First-principles data

AM05 gives alpha-GeTe (+0.75% [0001]/[1-100] shear strain) an elastic strain energy of 0.170 meV/atom and a shear stress τ of 0.286 GPa. MS1 predicts that PdSi (P4/nmm) has a volume per atom of 14 Å^3/atom. In experiments on PdSi (Pnma), the volume is 14.65 Å³/atom (diffraction). EAM (force field) predicts that AgCuPd (P3m1) (remark: without LO-TO splitting) has a top zone-centre optical mode of 204 1/cm. GGA-PBEsol gives Al2BGaN4 (I-42m) (under an applied pressure of 9 GPa) (remark: without LO-TO splitting) a top zone-centre optical mode of 856 1/cm. LDA gives ordered SnPbS0.5SeTe0.5 (Pmm2) a lowest ω_opt(Γ) (< 0 if imaginary) of -26.45 1/cm. r²SCAN+SOC gives CuF6MgNa (P312) a largest local magnetic moment (spin contribution) of 1.153 Bohr magnetons and a maximum on-site orbital magnetic moment (absolute value) of 0.071 Bohr magnetons. LDA predicts that AuPt (P63/mmc) has a volume per atom of 16 Å^3/atom. PBEsol+DMFT gives CHfRu (P-62m) a long-time d-shell moment in the paramagnet (maximum over sites) of 0.098 Bohr magnetons, a max. d-shell μ_inst of 1.509 Bohr magnetons and a mass enhancement m*/m of 1.100. HSE gives Co2PbSc (Fm-3m) a near-Fermi-level density of states (DOS, window half-width ≈ 0.2 eV) of 0.469 states/eV per atom, a spin polarisation in the vicinity of the Fermi level of -58.40 % and a largest local magnetic moment (spin contribution) of 1.857 Bohr magnetons. HSE12s gives MoP2 (Cmc21) a lowest ω_opt(Γ) (< 0 if imaginary) of 227.2 1/cm. r²SCAN gives ordered Ba0.8Ca0.2O (I4/m) a ρ_calc of 5.625 g/cc, a mean distance to the closest neighbouring atom of 2.567 Å, a cell parameter a of 8.535 Å, a lattice parameter c of 5.425 Å and a mean nearest-neighbour (NN) distance of barium for a coordination number of 6 of 2.750 Å. PET-OMAD-S+D3(BJ) (machine-learned potential) predicts that Y3BiS4Se2 (Pm) has a formation energy per atom of -1.7 eV per atom. PET-MAD-S 1.6 (machine-learned potential) predicts that CaB2SiO6 (R-3) has a lowest ω_opt(Γ) (< 0 if imaginary) of 197.5 1/cm, a mean phonon thermal conductivity κph at a temperature of 300 K of 15.16 W/m·K, a lattice thermal conductivity κ⊥ (normal to c) at room temperature of 17.76 W/m·K, a κL,c(300 K) of 9.969 W/m·K and a direction-averaged lattice contribution to the thermal conductivity at room temperature with every element isotopically pure of 15.41 W/m·K. GGA-PBEsol predicts that Ba3SrHf2SeS7 (P1) has a formation energy per atom of -1.8 eV per atom. r²SCAN gives Nb2Rh3V (P4/mmm) a lowest ω_opt(Γ) (< 0 if imaginary) of 80.75 1/cm. v2-sregTM gives HfPtSSe3 (P3m1) (at 6 GPa) a near-Fermi-level density of states (DOS, window half-width ≈ 0.2 eV) of 0.143 states/eV per atom. r²SCAN gives PtRuSc2 (P4/mmm) ((100) in-plane biaxial strain of +3%, no out-of-plane cell relaxation) (remark: doubtful) a near-Fermi-level density of states (DOS, window half-width ≈ 0.2 eV) of 0.226 states/eV per atom and an average vF of 5.545 10⁵ m/s. RPA@PBEsol predicts that C4Cr3Nb (Pm-3m) (remark: doubtful: it includes the strain energy of another functional's geometry) has an E_mix (ref. NbC and CrC, both Fm-3m) of 91.89 meV/atom. MACE-MPA-0 (machine-learned potential) predicts that IrAl2 (Immm) (remark: without LO-TO splitting) has a top zone-centre optical mode of 430 1/cm. GGA-PBEsol gives Au2Pt3 (P-3m1) ((11-20) in-plane biaxial strain of +3%, no out-of-plane cell relaxation) a calculated band-gap energy of 0.0 eV. PET-OMat-S (machine-learned potential) gives Cu2GeHgS2Te2 (C2) (+2% biaxial strain parallel to (010)) (remark: without LO-TO splitting) a top zone-centre optical mode of 298 1/cm. HSE predicts that Ag2GeS2Te (Cmc21) has a longest S bond length in the first coordination shell of 2.578 Å. GGA-PBEsol predicts that Y3AlSb4 (R3m) has an electron effective mass m* of 0.13 m₀. r²SCAN predicts that BCaNi3 (P4mm) (keeping the CaPt3B lattice) (remark: doubtful: a control may not isolate what it is meant to, or may not be quite as described; without LO-TO splitting) has a top zone-centre optical mode of 436 1/cm.